Calculated properties

Crystal; Case; Method; Work function [eV]; observed
Al; (111) surface, 6.9 Å thick film; r2SCAN; 3.91; work function 4.25 eV (fcc, (111) face)